crystal  symmetry  theory  remark  formation enthalpy [eV atom⁻¹]  experiment
Mo2Si3C5  R3m  DFT (r2SCAN)  -  0.02  -
GaAl4Sb3As2  No. 160  DFT (r2SCAN)  -  -0.34  -
ZnRuAs  P4/nmm  MACE-MPA-0 (machine-learned potential)  -  -0.22  -
CaMg2Te3  No. 71  DFT-PBEsol  -  -1.09  -
WTi3C4  I4/mmm  DFT-PBEsol  -  -0.78  -
Ba2Mg4Se5S  No. 5  hybrid DFT (HSE06)  -  -1.69  -
ZrNiCuAl  No. 186  DFT (r2SCAN)  -  -0.52  -
Ba2Cd2As2O  No. 139  hybrid DFT (HSE06)  -  -1.05  -
W4Ru  No. 139  rev-vdW-DF2  -  0.17  -
Zr3N4  R-3m  PET-OMAD-S (machine-learned potential)  -  -1.68  -
BAl3N2P2  No. 156  hybrid DFT (HSE06)  -  -0.31  -
Be5MgS4Te2  No. 156  DFT (r2SCAN)  -  -0.93  -
CsLiAg2Te2  No. 164  hybrid DFT (HSE06)  -  -0.73  -
BaSr2CaSe4  No. 10  AM05  -  -1.99  -
V2CdCl6  No. 12  HSE06+D3(BJ)  not the ground state  -1.67  -
In4SbN3  No. 215  DFT (LDA)  -  0.05  -
BiSBr  P3m1  rev-vdW-DF2  -  -0.71  BiSBr (Pnma): formation enthalpy -168 kJ/mol, or -0.581 eV per atom (give or take 0.02, at 298 K, from decomposition pressures)
CaMgSi  No. 129  DFT (r2SCAN)  -  -0.48  -
Sc4ZrRh  P4/mmm  DFT-PBEsol  -  -0.30  -
Sn2TiS3Se3  P3m1  MACE-MPA-0 (machine-learned potential)  doubtful: it includes the strain energy of another functional's geometry  -0.60  -
Zn3S2Te  No. 156  PBEsol+D3(BJ)  -  -0.55  -
NaTlSe2S  No. 8  WC  -  -0.39  -
As2Te5  Fdd2  DFT (LDA)  -  0.17  -
Y3LuO6  P3m1  DFT-PBEsol  -  -3.59  -
Ti3Ru4Al  No. 166  OFR2  doubtful: it includes the strain energy of another functional's geometry  -0.80  -
InGa5BSb7  No. 160  hybrid DFT (HSE06)  -  -0.06  -
Cd3HgSeTe3  No. 160  PET-OMAD-S (machine-learned potential)  -  -0.34  -
HfZrPtTe6  No. 8  vdW-DF-cx  doubtful: it includes the strain energy of another functional's geometry  -0.63  -
AlB3Sb2As2  No. 8  PET-OMAD-S (machine-learned potential)  -  0.26  -
HfSb2  No. 140  MACE-MPA-0 (machine-learned potential)  -  -0.43  -
AuCuCl6  No. 148  LAK  doubtful: it includes the strain energy of another functional's geometry  -0.44  -
TiZrSnC  No. 187  DFT (r2SCAN)  -  -0.84  -